DFT results

| Crystal | Symmetry | Case | Functional | Result | observed |
|---|---|---|---|---|---|
| tetragonal Ga2Fe6N | P4/mmm | - | DFT-r2SCAN | maximum magnetic moment on an individual atom 2.72 μ_B; saturation magnetisation μ_0M_s 0.62 T; abs((N_↑ − N_↓)/(N_↑ + N_↓)) at E_F 11 %; energy of the lowest non-ferromagnetic order relative to the ferromagnetic state -31 meV per magnetic atom | - |
| AgMgGaTe3 | Cc | (010) surface | DFT-r2SCAN | E_surf 0.27 J/m2 | - |
| trigonal InNa3Cl6 | P-31c | - | r2SCAN+rVV10 | bulk modulus 23 GPa | - |
| tetragonal Ti3Te2 | I4/mmm | (001) face | DFT-r2SCAN | WF 4.11 eV | - |
| orthorhombic V3ZnO8 | Iba2 | - | r2SCAN+U | bulk modulus 121 GPa | - |
| delta-Y2S3 | P21/m | - | r2SCAN+rVV10 | cell volume per atom 23.6 Å³ per atom | volume = 23.57 Å³/atom (293 K, diffraction) |
| B2 MgLa | Pm-3m | - | DFT-r2SCAN | theoretical bandgap energy 0.00 eV | band gap = 0 eV (a metal, no gap) |
| tetragonal AlInMgTe4 | I-4 | - | r2SCAN+rVV10 | ρ 4.79 g/cm3; energy above the lowest-energy combination of other phases -2 meV/atom; cohesion energy 3.25 eV/atom | - |
| orthorhombic Sc2TeSe2 | Fddd | - | DFT-HSE06 | theoretical bandgap energy 0.74 eV | - |
| CuGe2P3 | Cc | - | DFT-r2SCAN | ρ 4.37 g/cm3; energy above the lowest-energy combination of other phases -37 meV/atom; cohesion energy 3.78 eV/atom | CuGe2P3 (phase not stated): density = 4.318 g/cm³ |
| monoclinic V4Sr4O11 | Pm | - | r2SCAN+U+rVV10 | magnetic moment per atom 0.00 μB per atom | - |
| tetragonal Ga4V2Dy | I4/mmm | (112) face | DFT-r2SCAN | E_surf 1.50 J/m2 | - |
| ThSc2 | R-3m | - | DFT-r2SCAN | cell volume per atom 27.1 Å³ per atom | - |
| orthorhombic Se2I2 | Aea2 | (120) face | r2SCAN+rVV10 | E_surf 0.20 J/m2 | - |
| orthorhombic Al2Ta3Si4 | Fddd | (131) face | DFT-r2SCAN | E_surf 1.91 J/m2 | - |
| Ti2Ta2NbC5 | C2/m | - | DFT-r2SCAN | enthalpy of formation -0.85 eV/atom | - |
| monoclinic NiAg2O2 | C2/m | - | DFT-r2SCAN | cell volume per atom 11.9 Å³ per atom | volume = 11.82 Å³/atom (diffraction) |
| monoclinic GeSeS | P21/c | (100) face | r2SCAN+rVV10 | E_surf 0.13 J/m2 | - |
| Cu2TiTe3 | C2/m | - | mBJ | mBJ-calculated energy gap E_g 0.08 eV | - |
| shandite-type Pb2Rh3Se2 | - | - | derived from ABINIT (r2SCAN) and from the RPA on formation and cohesion (on r2SCAN's orbitals) | formation energy difference (RPA − DFT) 0.018 eV/atom | - |
| monoclinic GeI2Br2 | C2/c | (001) face | r2SCAN+rVV10 | ionization potential 6.77 eV | - |
| ZnRuO4 | P2/c | (110) surface | DFT-r2SCAN | E_surf 0.66 J/m2 | - |
| tetragonal Al2Pd2Ce | P4/nmm | (103) face | DFT-r2SCAN | WF 3.84 eV | - |
| Na2Sn(BO3)2 | R-3 | - | DFT-HSE06 | theoretical minimum direct band gap 5.84 eV | - |